Computed values

With GGA-PBEsol, we obtain for Ta4FeCu3 in Pmmm an atomic volume of 14.5 A^3/atom.

Calculations on RbTlZn$_2$P$_2$ in No. 164 with HSE06 yield a ΔH$_f$ of -0.29 eV/atom.

Calculations on In2Te in Cmcm (at 4 GPa) with HLE17 yield a N(E) within ~0.2 eV of E$_F$ of 0.318 states/eV per atom.

Calculations on Hf$_3$Zr$_3$PdSb$_2$ in No. 189 with PET-OMAD-S (machine-learned potential) yield an atomic volume of 21.0 A^3/atom.

Calculations on ScCuAlSn in No. 47 with r²SCAN yield an atomic volume of 17.8 A^3/atom.

Calculations on Sc$_4$ZrAg$_5$ in No. 123 with optB88-vdW yield an atomic volume of 20.1 A^3/atom.

Calculations on KLaHfTiO$_6$ in No. 216 with MACE-MPA-0 (machine-learned potential) yield a ΔH$_f$ of -3.25 eV/atom.

With r²SCAN+rVV10, we obtain for TiMnTe4 in C2/m (at 2 GPa) a cell length a of 14.02 angstrom, a cell parameter along the b axis of 3.811 angstrom, a cell length c of 6.530 angstrom, a D$_{calc}$ of 6.581 g/cm³, an avg. NN distance r$_{NN}$ of 2.715 angstrom and a shortest Ti–neighbor distance in the first coordination shell of 2.734 angstrom.

In experiments on C6H4Br2O2Se (Pc), a = 4.015, b = 11.236 Å (120 K, X-ray diffraction, on the paper's own axes). Calculations on C6H4Br2O2Se in Pc (at 0.5 GPa) with r²SCAN+D3(BJ) yield a cell length a of 3.936 angstrom, a cell parameter along the b axis of 11.01 angstrom, a cell length c of 9.666 angstrom, a D$_{calc}$ of 2.894 g/cm³, an avg. NN distance r$_{NN}$ of 1.351 angstrom and a shortest O–neighbor distance in the first coordination shell of 1.353 angstrom.

With SG4, we obtain for ilmenite-type ZnSiO$_3$ in No. 148 a calculated direct band gap of 4.066 eV.

Calculations on CsKSe in No. 129 with SevenNet-0 (machine-learned potential) yield a ΔH$_f$ of -1.09 eV/atom.

With HSE06+D3, we obtain for Sb4TeSe3Cl4 in P3m1 (-1.6% biaxial strain in the (0001) plane) an electron effective mass m* of 0.24 m₀.

With GGA-PBEsol, we obtain for ordered PbMg$_{0.5}$Zn$_{0.5}$Se$_2$ in No. 6 a hole effective mass (harmonic mean over directions) of 0.589 m₀.

With TASK, we obtain for Co$_3$Pd$_5$ in No. 123 a N(E) within ~0.2 eV of E$_F$ of 0.838 states/eV per atom, a spin polarization near E$_F$ of -72.74 % and a largest single-site spin moment (m$_{max}$) of 2.245 Bohr magnetons.

With MACE-MPA-0 (machine-learned potential), we obtain for LuZrFeGe$_2$ in No. 12 a lowest q = 0 optical phonon frequency ν$_{opt}$ (minus sign if imaginary) of 78.99 cm⁻¹.

With PET-MAD-S 1.6 (machine-learned potential), we obtain for ordered CsSn$_{0.5}$Ge$_{0.5}$I$_3$ in No. 160 (-2% uniaxial strain along [11-20]) (remark: doubtful: the cells may differ in a second way, such as a distortion that only some of them made, so their differences needn't come from the stated change) a strain energy of -2.532 meV per atom and a uniaxial tensile stress (negative in compression) of -0.280 GPa.